First-principles data

In2GaAlO6 [R3], +1.2% biaxial strain in the (0001) plane
functional: PBEsol
cell parameter a: 5.299 angstrom
c lattice constant: 13.62 angstrom
density: 6.354 g/cm^3
mean nearest-neighbour (NN) spacing: 1.988 angstrom
shortest In–X distance (X in the first shell): 2.094 angstrom
distance from In to its farthest first-shell neighbor: 2.301 angstrom

NiAgSrAs$_{2}$ [#119], (001) in-plane biaxial strain of +2%
functional: PBEsol
softest optical mode frequency at q = 0 (negative if unstable): 10.23 cm-1

InB$_{3}$Sb$_{4}$ [#215]
functional: r2SCAN+D4
atomic volume: 21.9 Å³ per atom

Cd$_{2}$Zr [#194], lattice parameters set to TiCd$_{2}$ values
functional: PBEsol
mean nearest-neighbour (NN) spacing: 2.855 angstrom
mean bond length between the Zr site and its 16 nearest neighbours: 3.245 angstrom

ordered Cd$_{0.5}$Zn$_{0.5}$S$_{0.75}$Se$_{0.25}$ [#156], (0001) in-plane biaxial strain of +3%
functional: PET-OMAD-S (machine-learned potential)
total energy per atom referenced to zero strain: 13.53 meV atom⁻¹
average of the two in-plane principal stresses (tension taken as positive): 3.077 GPa

ordered In$_{0.5}$Al$_{0.5}$P$_{0.5}$As$_{0.5}$ [#156]
functional: HSE06
theoretical band gap: 1.49 eV

rhombohedral potassium niobate [#160]
functional: PBEsol
atomic volume: 12.9 Å³ per atom
measured: KNbO3 (P4mm): volume = 12.98 Å³/atom (diffraction)

Hf2S3Se, sheet
functional: PBE+SOC
theoretical band gap: 0.73 eV

TaNbO5 [C2/m]
functional: PBE
theoretical band gap: 1.82 eV

lead selenide [#225], lattice parameters set to PbS values
functional: PW91
remark: doubtful: the gap is so narrow that the bands may be crossed or inverted
theoretical minimum direct energy gap: 0.078 eV
measured: unstrained PbSe (rocksalt, Fm-3m): smallest direct gap = 0.29 eV (300 K, direct)

GaVC2 [P3m1]
functional: MACE-MPA-0+D3(BJ) (machine-learned potential)
atomic volume: 11.7 Å³ per atom

ordered Hf$_{0.5}$Zr$_{0.5}$O$_{2}$ [#115]
functional: HSE06@PBE
theoretical band gap: 6.25 eV